Simulation summary

r2SCANh predicts that Li2Ti6O13 in C2/m (remark: without LO-TO splitting) has a highest phonon wavenumber at q = 0 (without LO–TO splitting) of 954 1/cm. HSEsol gives ordered Mg$_{0.25}$Zn$_{0.75}$Se in I$\bar{4}$2m, tetragonal (remark: without LO-TO splitting) a highest phonon wavenumber at q = 0 (without LO–TO splitting) of 299 1/cm. r²SCAN predicts that ordered MgGeAs$_{1.5}$P$_{0.5}$ in C2, monoclinic (remark: without LO-TO splitting) has a highest phonon wavenumber at q = 0 (without LO–TO splitting) of 363 1/cm. r2SCANh gives LaRhO$_3$ in Pnma, orthorhombic (remark: without LO-TO splitting) a highest phonon wavenumber at q = 0 (without LO–TO splitting) of 643 1/cm. r2SCANh predicts that BaZr6O13 in P-1 (remark: without LO-TO splitting) has a highest phonon wavenumber at q = 0 (without LO–TO splitting) of 794 1/cm. r2SCAN+U predicts that Y3VO6 in R-3 (remark: without LO-TO splitting) has a highest phonon wavenumber at q = 0 (without LO–TO splitting) of 634 1/cm. PBE0 predicts that Ba$_3$Sc$_4$O$_9$ in R$\bar{3}$m, rhombohedral (remark: without LO-TO splitting) has a highest phonon wavenumber at q = 0 (without LO–TO splitting) of 736 1/cm. r²SCAN gives RbNaO in P4/nmm, tetragonal (remark: without LO-TO splitting) a highest phonon wavenumber at q = 0 (without LO–TO splitting) of 303 1/cm. r²SCAN gives BaSi6N8 in Imm2 (remark: without LO-TO splitting) a highest phonon wavenumber at q = 0 (without LO–TO splitting) of 1138 1/cm. HSE gives Cu1 O8 W2 Y1 in P2/c, #13 (remark: without LO-TO splitting) a highest phonon wavenumber at q = 0 (without LO–TO splitting) of 922 1/cm. r2SCANh predicts that Tl$_2$MoO$_4$ in C2, monoclinic (remark: without LO-TO splitting) has a highest phonon wavenumber at q = 0 (without LO–TO splitting) of 918 1/cm. r²SCAN predicts that Ti$_2$SnO$_6$ in P4$_2$/mnm, tetragonal (remark: without LO-TO splitting) has a highest phonon wavenumber at q = 0 (without LO–TO splitting) of 793 1/cm. r2SCAN+rVV10 gives NbFeSb in F$\bar{4}$3m, cubic (remark: without LO-TO splitting) a highest phonon wavenumber at q = 0 (without LO–TO splitting) of 270 1/cm. HSEsol gives GaAlSb2 in P-4m2 (remark: without LO-TO splitting) a highest phonon wavenumber at q = 0 (without LO–TO splitting) of 339 1/cm. r2SCANh gives LaZrSbO$_6$ in Pna2$_1$, orthorhombic (remark: without LO-TO splitting) a highest phonon wavenumber at q = 0 (without LO–TO splitting) of 814 1/cm. r2SCAN+U predicts that Fe$_2$O$_2$(TeO$_3$) in P2$_1$/c, monoclinic (remark: without LO-TO splitting) has a highest phonon wavenumber at q = 0 (without LO–TO splitting) of 773 1/cm. PBE0 predicts that MgTe$_2$O$_5$ in Pbcn, orthorhombic (remark: without LO-TO splitting) has a highest phonon wavenumber at q = 0 (without LO–TO splitting) of 834 1/cm. r²SCAN predicts that Cu$_2$MgGeTe$_4$ in I$\bar{4}$2m, tetragonal (remark: without LO-TO splitting) has a highest phonon wavenumber at q = 0 (without LO–TO splitting) of 262 1/cm. r²SCAN predicts that Y$_3$Cu$_3$Sb$_4$ in I$\bar{4}$3d, cubic (remark: without LO-TO splitting) has a highest phonon wavenumber at q = 0 (without LO–TO splitting) of 204 1/cm. r2SCANh predicts that Rb$_2$TiCl$_4$F$_2$ in C2/m, monoclinic (remark: without LO-TO splitting) has a highest phonon wavenumber at q = 0 (without LO–TO splitting) of 622 1/cm. PBEsol+U predicts that ScNb2O6 in P42/mnm (remark: without LO-TO splitting) has a highest phonon wavenumber at q = 0 (without LO–TO splitting) of 790 1/cm. r2SCANh gives Ba2ZnWO6 in Fm-3m (remark: without LO-TO splitting) a highest phonon wavenumber at q = 0 (without LO–TO splitting) of 831 1/cm. When Ba2ZnWO6 (Fm-3m) is measured, the highest zone-centre phonon is 822 cm⁻¹ (powder, Raman). r2SCANh gives ordered Ge$_{0.75}$Si$_{0.25}$ in P$\bar{4}$m2, tetragonal (remark: without LO-TO splitting) a highest phonon wavenumber at q = 0 (without LO–TO splitting) of 410 1/cm. PBE0 gives TlBiF$_4$ in P2$_1$/m, monoclinic (remark: without LO-TO splitting) a highest phonon wavenumber at q = 0 (without LO–TO splitting) of 399 1/cm. r²SCAN gives Bi24V2O41 in P222 (remark: without LO-TO splitting) a highest phonon wavenumber at q = 0 (without LO–TO splitting) of 819 1/cm. PBE0 gives Ba$_2$Sn$_3$O$_8$ in C2/m, monoclinic (remark: without LO-TO splitting) a highest phonon wavenumber at q = 0 (without LO–TO splitting) of 630 1/cm. r2SCANh predicts that CaAl2O4 in P21/c (remark: without LO-TO splitting) has a highest phonon wavenumber at q = 0 (without LO–TO splitting) of 903 1/cm. r2SCANh gives ordered Mg$_{0.5}$Hg$_{0.5}$GeP$_2$ in I$\bar{4}$, tetragonal (remark: without LO-TO splitting) a highest phonon wavenumber at q = 0 (without LO–TO splitting) of 393 1/cm. r2SCANh predicts that Cs$_2$PbO$_2$ in P$\bar{1}$, triclinic (remark: without LO-TO splitting) has a highest phonon wavenumber at q = 0 (without LO–TO splitting) of 510 1/cm. r2SCAN+U gives BaMo$_2$O$_3$(PO$_4$)(P$_2$O$_7$) in Cc, monoclinic (remark: without LO-TO splitting) a highest phonon wavenumber at q = 0 (without LO–TO splitting) of 1204 1/cm. HSE gives ilmenite-type LiAsO$_3$ (remark: without LO-TO splitting) a highest phonon wavenumber at q = 0 (without LO–TO splitting) of 762 1/cm. r²SCAN predicts that stannite CuZn$_2$GaS$_4$ (remark: without LO-TO splitting) has a highest phonon wavenumber at q = 0 (without LO–TO splitting) of 354 1/cm.